Task: estimate the DFT-r2SCAN result for V5B2Si [I4/mcm] (+2% uniaxial strain along [110]).
Answer: mean strain normal to the load axis -0.415 %

Q: What does DFT-PBE give for HfSi3O8 [P2, no. 3] (+0.75% biaxial strain in the (001) plane) (remark: doubtful)?
A: The reciprocal of the direction-averaged inverse hole effective mass is 2.084 mₑ.

In experiments on unstrained SiC (4H, P63mc), the hole mass is 1 m_e (300 K).
Task: estimate the DFT-PBE result for 4H-SiC [P63mc] (+1.5% biaxial strain in the (0001) plane).
Answer: reciprocal of the direction-averaged inverse hole effective mass 0.534 mₑ, strain energy 8.193 meV/atom and average in-plane stress (tensile positive) 8.172 GPa

Q: What does DFT-PBE give for IrCu3Al8 [C222, no. 21] (+1.5% biaxial strain in the (010) plane)?
A: The cell volume per atom is 15.5 Å³/atom.

Q: What does DFT-PBEsol give for GaAlAsSb [Pmm2, no. 25]?
A: The cell volume per atom is 25.8 Å³/atom.

Q: What does SevenNet-0 (machine-learned potential) give for KSbCuO3 [Imm2, no. 44]?
A: The min. optical phonon freq. at Γ (imag. as negative) is -316.7 cm-1.

Task: estimate the BLYP+D3 result for Ga2AlPAs2 [Imm2, no. 44].
Answer: reciprocal of the direction-averaged inverse hole effective mass 0.156 mₑ

Task: estimate the DFT-r2SCAN result for TaNbN2 [Pmm2, no. 25] (remark: doubtful: it includes the strain energy of another functional's geometry).
Answer: E_form -1.31 eV/atom

When ZrN (Fm-3m) is measured, the volume is 11.99 Å³/atom (diffraction).
Task: estimate the DFT-PBE result for ZrN [F-43m, no. 216].
Answer: cell volume per atom 15.3 Å³/atom

Task: estimate the MACE-MPA-0 (machine-learned potential) result for Fe2PtNi [Cmmm, no. 65].
Answer: min. optical phonon freq. at Γ (imag. as negative) 99.64 cm-1

Task: estimate the DFT-PBEsol result for Bi3Se4Br [C2/m, no. 12] (-0.8% uniaxial strain along [010]).
Answer: cell volume per atom 27.9 Å³/atom

Q: What does MACE-MPA-0 (machine-learned potential) give for SrZnOTe [Cmcm, no. 63]?
A: The min. optical phonon freq. at Γ (imag. as negative) is -250.3 cm-1.

Q: What does PBE+U give for MoV3O8 [Cm, no. 8] (at 12 GPa)?
A: The N(E) within ~0.4 eV of E_F is 0.308 states/eV per atom.

Task: estimate the DFT-PBEsol result for ScGaN2 [P4/mmm].
Answer: density 5.681 g/cm3, avg. NN distance r_NN 2.179 Å, lattice parameter a 3.082 Å, unit-cell parameter c 4.392 Å and avg. NN distance at the Ga site (6 neighbors) 2.185 Å

Q: What does DFT-PBE give for NbSn2S3Se3 [P3m1, no. 156] (remark: doubtful: it includes the strain energy of another functional's geometry)?
A: The E_form is -0.45 eV/atom.

Task: estimate the PBE0 result for Ti3AlN [Pm-3m, no. 221].
Answer: theoretical electronic band gap 0.00 eV

Task: estimate the MACE-MPA-0+D3(BJ) (machine-learned potential) result for Cs2BaPbI6 [P4/mmm, no. 123].
Answer: min. optical phonon freq. at Γ (imag. as negative) -29.93 cm-1

Task: estimate the DFT-PBEsol result for ZrTiO4 [I-4m2, no. 119] (-0.5% uniaxial strain along [110]).
Answer: mean strain normal to the load axis 0.210 %

Task: estimate the DFT-PBE result for Sc4In2AlN7 [R3m, no. 160].
Answer: average electron effective mass 0.48 mₑ

Q: What does PET-OMAD-S (machine-learned potential) give for alpha-Ga (-4.5% biaxial strain in the (001) plane, other dimensions held)?
A: The min. optical phonon freq. at Γ (imag. as negative) is 93.78 cm-1.

Q: What does SevenNet-0 (machine-learned potential) give for PbTiO2Se [P4/mmm, no. 123]?
A: The min. optical phonon freq. at Γ (imag. as negative) is -423.1 cm-1.

Task: estimate the SevenNet-l3i5 (machine-learned potential) result for Ta2AlNi [Pmm2, no. 25] (at 8 GPa).
Answer: cell volume per atom 15.1 Å³/atom

Task: estimate the PET-MAD-S 1.6 (machine-learned potential) result for RuCS [Pmn21] (-2.4% biaxial strain in the (100) plane).
Answer: cell volume per atom 11.4 Å³/atom

Q: What does rVV10 give for SnGe3S2Se2 [Pm, no. 6] (+1.6% biaxial strain in the (001) plane)?
A: The strain energy is 3.148 meV/atom and the average in-plane stress (tensile positive) is 1.217 GPa.